DFT results

Calculations on substitutional antimony on the silicon site (site 1 of 2) in two-layer pseudowollastonite (calcium metasilicate) [C2/c, No. 15] (1/6 substitution) with DFT-HSE06 yield a calculated maximum gap around the Fermi energy of 2.067 eV, a calculated E_LUMO − E_HOMO of 2.067 eV, a net spin magnetisation per cell of 1 μB and a largest atomic spin magnetic moment of 0.275 μB.
With LC-ωPBE, we obtain for substitutional cadmium on the manganese site in orthorhombic perovskite potassium manganese fluoride [Pnma, No. 62] (1/8 substitution) (remark: not the ground state) a calculated maximum gap around the Fermi energy of 9.187 eV, a calculated E_LUMO − E_HOMO of 9.187 eV, a net spin magnetisation per cell of 35 μB and a largest atomic spin magnetic moment of 4.464 μB.
With PBEsol+D3(BJ), we obtain for In4P3As [Pm, No. 6] a calculated maximum gap around the Fermi energy of 0.249 eV and a calculated E_LUMO − E_HOMO of 0.249 eV.
Calculations on Ga substituting for Mn in Ag2MnI4 [P-42m] (1 in 4) with r2SCAN+D3(BJ) yield a calculated maximum gap around the Fermi energy of 1.303 eV and a calculated E_LUMO − E_HOMO of 0.469 eV.
Calculations on As substituting for S in In2S2Te [I41md] (1 in 12) with DFT-HSE06 yield a calculated maximum gap around the Fermi energy of 1.772 eV and a calculated E_LUMO − E_HOMO of 0.000 eV.
Calculations on Ga8TeSe5S2 [P3m1, No. 156] with SCAN0 yield a calculated maximum gap around the Fermi energy of 2.143 eV and a calculated E_LUMO − E_HOMO of 2.143 eV.
With DFT-r2SCAN, we obtain for neutral antisite phosphorus on the manganese sublattice in MnBaP2O7 [P-1, No. 2] (44-site supercell) a calculated maximum gap around the Fermi energy of 2.105 eV and a calculated E_LUMO − E_HOMO of 2.105 eV.
With DFT-HSE06, we obtain for substitutional phosphorus on the sulfur site (next to 4 Cd) in HgCdSSe [P3m1, No. 156] (1/9 substitution) a calculated maximum gap around the Fermi energy of 0.591 eV and a calculated E_LUMO − E_HOMO of 0.000 eV.
Calculations on a neutral chlorine vacancy (3-fold site) in sodium silver chloride (NaAgCl6) [P-1, No. 2] (32-site supercell) with DD-RSH-CAM yield a calculated maximum gap around the Fermi energy of 2.130 eV, a calculated E_LUMO − E_HOMO of 1.828 eV, a net spin magnetisation per cell of 1 μB and a largest atomic spin magnetic moment of 0.368 μB.
Calculations on Y substituting for Ca in CaB2H8 [P42/m] (1 in 4) with M06-SX yield a calculated maximum gap around the Fermi energy of 5.285 eV, a calculated E_LUMO − E_HOMO of 1.147 eV, a net spin magnetisation per cell of 1 μB and a largest atomic spin magnetic moment of 0.560 μB.
Experimentally, undoped MoO3 (Pnma) has a band gap of 2.8 eV (powder, diffuse reflectance). Calculations on substitutional manganese on the molybdenum site in α-molybdenum trioxide [Pnma, No. 62] (Mn doping level: 12.5%) with revPBE0 yield a calculated maximum gap around the Fermi energy of 2.602 eV, a calculated E_LUMO − E_HOMO of 2.602 eV, a net spin magnetisation per cell of 1 μB and a largest atomic spin magnetic moment of 1.084 μB.
Experiment gives TiO2 (Pbcn) an optical gap of 3.18 eV (nanostructure, roughly, taken as an indirect gap, at an unstated temperature, by EELS and diffuse reflectance, on a nanocrystalline powder). With HSE12, we obtain for substitutional zirconium on the titanium site in alpha-PbO2-type titanium dioxide (1/16 substitution) a calculated maximum gap around the Fermi energy of 4.842 eV and a calculated E_LUMO − E_HOMO of 4.842 eV.
With DFT-PBEsol, we obtain for substitutional barium on the cesium site in cesium silver gold selenide (CsAgAu2Se2) [C2/m, No. 12] (1/6 substitution) a calculated maximum gap around the Fermi energy of 1.162 eV and a calculated E_LUMO − E_HOMO of 0.000 eV.
As measured, Ca2SnO4 (Pbam) has a band gap of 5.05 eV. Calculations on calcium orthostannate [Imma, No. 74] with DFT-HSE06 yield a calculated maximum gap around the Fermi energy of 3.741 eV and a calculated E_LUMO − E_HOMO of 3.741 eV.
Calculations on potassium hydrosulfide [Pmc21, No. 26] with DFT-HSE06 yield a calculated maximum gap around the Fermi energy of 4.115 eV and a calculated E_LUMO − E_HOMO of 4.115 eV.
Calculations on S substituting for As (site 2 of 2) in Ga7PAs2Sb4 [Imm2] (1 in 4) with DFT-HSE06 yield a calculated maximum gap around the Fermi energy of 0.492 eV and a calculated E_LUMO − E_HOMO of 0.000 eV.
Experiment gives Mg0.25Zn0.75O (alloy, wurtzite, P63mc) a band gap of 3.8 eV (film, 300 K, optical absorption). Calculations on magnesium zinc oxide (MgZn3O4) [Cc, No. 9] with DSH yield a calculated maximum gap around the Fermi energy of 4.564 eV and a calculated E_LUMO − E_HOMO of 4.564 eV.
Calculations on Y3SbO7 [Cmcm, No. 63] with DFT-HSE06 yield a calculated maximum gap around the Fermi energy of 4.857 eV and a calculated E_LUMO − E_HOMO of 4.857 eV.
Calculations on magnesium cadmium zinc telluride (Mg2CdZnTe4) [Amm2, No. 38] with DFT-r2SCAN yield a calculated maximum gap around the Fermi energy of 1.904 eV and a calculated E_LUMO − E_HOMO of 1.904 eV.
With r2SCAN+D3(BJ)-ATM, we obtain for a neutral native oxygen interstitial in magnesium zinc indium oxide (MgZnIn4O8) [R3m, No. 160] (28-site supercell) a calculated maximum gap around the Fermi energy of 1.234 eV and a calculated E_LUMO − E_HOMO of 1.234 eV.
Calculations on a neutral sulfur vacancy (site 1 of 2) in Zn6S5Se [P31m, No. 157] (36-site supercell) with DFT-HSE06 yield a calculated maximum gap around the Fermi energy of 2.901 eV and a calculated E_LUMO − E_HOMO of 2.901 eV.
Calculations on substitutional iridium on the nickel site in barium nickel oxide (BaNiO2) [Cmcm, No. 63] (Ir doping level: 12.5%) with DFT-HSE06 (remark: doubtful: a hybrid seldom loses a moment, so this one has probably kept a false state from its start) yield a calculated maximum gap around the Fermi energy of 1.402 eV, a calculated E_LUMO − E_HOMO of 0.000 eV, a net spin magnetisation per cell of 0.000 μB and a largest atomic spin magnetic moment of 0.000 μB.
Calculations on a 2D sheet of SnI2O6F2 with HISS yield a calculated maximum gap around the Fermi energy of 6.038 eV and a calculated E_LUMO − E_HOMO of 6.038 eV.
When undoped WO3 (P21/c) is measured, the band gap is 2.75 eV. With DFT-HSE06, we obtain for substitutional tellurium on the tungsten site in tungsten trioxide [P-421m, No. 113] (1/8 substitution) a calculated maximum gap around the Fermi energy of 2.894 eV and a calculated E_LUMO − E_HOMO of 2.894 eV.
With DFT-HSE06, we obtain for a neutral cadmium vacancy (site 5 of 6) in Cd8S7Se [Pmm2, No. 25] (32-site supercell) (remark: doubtful: the run may have ended in a false, metastable or unconverged electronic or spin state) a calculated maximum gap around the Fermi energy of 1.841 eV and a calculated E_LUMO − E_HOMO of 0.000 eV.
With optPBE-vdW, we obtain for CuPN2 [I-42d] a calculated maximum gap around the Fermi energy of 1.962 eV and a calculated E_LUMO − E_HOMO of 1.962 eV.
Calculations on a neutral rubidium vacancy in PdRb2F3Cl [Amm2, No. 38] (28-site supercell) with DFT-HSE06 yield a calculated maximum gap around the Fermi energy of 3.030 eV, a calculated E_LUMO − E_HOMO of 0.157 eV, a net spin magnetisation per cell of 1 μB and a largest atomic spin magnetic moment of 0.194 μB.
With HSE06+D3, we obtain for a neutral O interstitial in RbVOBr4 [C2] (28-atom cell) (remark: doubtful: it relaxed to a cell whose proportions differ from the given one's by over 8%) a calculated maximum gap around the Fermi energy of 1.721 eV and a calculated E_LUMO − E_HOMO of 1.721 eV.
Calculations on Ga2In4P5As [Pm, No. 6] with HSEsol yield a calculated maximum gap around the Fermi energy of 1.210 eV and a calculated E_LUMO − E_HOMO of 1.210 eV.
With r2SCAN+rVV10, we obtain for calcium scandium nickel oxide (CaSc4NiO8) [R3m, No. 160] a calculated maximum gap around the Fermi energy of 2.793 eV and a calculated E_LUMO − E_HOMO of 2.793 eV.
With LC-ωPBE, we obtain for a neutral H interstitial in RuAgBi2O6 [R3] (30-atom cell) a calculated maximum gap around the Fermi energy of 5.577 eV, a calculated E_LUMO − E_HOMO of 5.577 eV, a net spin magnetisation per cell of 8 μB and a largest atomic spin magnetic moment of 1.849 μB.
With WC, we obtain for substitutional thallium on the indium site in InPS3Se [P1, No. 1] (Tl doping level: 25%) a calculated maximum gap around the Fermi energy of 1.422 eV and a calculated E_LUMO − E_HOMO of 1.422 eV.